Crystal, Space group, experiment, Theory, Bulk modulus B [GPa]
trigonal Y2ZrO4F2, No. 164, -, r2SCAN+rVV10, 173
TiSn3Ge4O12, R-3, -, r²SCAN, 37
3R-NbSe2, R3m, NbSe2 (P63/mmc): bulk modulus = 41 GPa, r2SCAN+rVV10, 45
AgAlI4, Pnma, -, r2SCAN+rVV10, 12
orthorhombic BaSi4O9, No. 57, -, r²SCAN, 45
trigonal PbHg6As2S2F6, No. 156, -, r²SCAN, 15
TbNi4B, P6/mmm, -, r²SCAN, 176
zircon-type calcium chromate, -, "bulk modulus = 103.7 GPa (powder, energy-dispersive X-ray diffraction in a diamond anvil cell)", r²SCAN, 80
TaZn2Ga, P4/mmm, -, r²SCAN, 148
Hf2V2WO12, Pbcn, -, r²SCAN, 49
hexagonal Ba7Cl2F12, No. 174, -, r²SCAN, 58
monoclinic Hg2CdS3, No. 9, -, r2SCAN+rVV10, 62
triclinic Ni8CrNb15O48, No. 1, -, r2SCAN+U, 166
rhombohedral bismuth monotelluride (BiTe), No. 166, -, r²SCAN, 22
tetragonal Zr15Ag2Hg2Sn, No. 84, -, r2SCAN+rVV10, 111
Ni3SiBi2, P63/mmc, -, r²SCAN, 63
AgAuSc2O4, R-3m, -, r2SCAN+rVV10, 147
monoclinic Li2Sc2W3TeO16, No. 3, -, r²SCAN, 121
tetragonal Cs2CuGaP2, No. 84, -, r²SCAN, 27
orthorhombic BaTaNiSe3, No. 63, -, r2SCAN+rVV10, 73
orthorhombic TlLuZnS3, No. 63, -, r²SCAN, 35
orthorhombic GaAlSe3, No. 36, -, r2SCAN+rVV10, 39
MgZr2O5, C2/c, -, r²SCAN, 157
monoclinic TiAgAl, No. 10, -, r²SCAN, 114
Co3Ni2Pd, C2/m, -, r²SCAN, 205
rhombohedral La2SnSe, No. 166, -, r²SCAN, 54
NiAs-type vanadium phosphide, No. 194, -, r²SCAN, 122
monoclinic Mg2SnSe3, No. 15, -, r²SCAN, 60
KIn3CrMo11S12, P1, -, r2SCAN+rVV10, 45
monoclinic RbGa3Te4, No. 8, -, r2SCAN+rVV10, 23
rhombohedral Ca3Pb3Bi6Te16, No. 166, -, r²SCAN, 31
rhombohedral SrCaHf2O6, No. 146, -, r2SCAN+rVV10, 167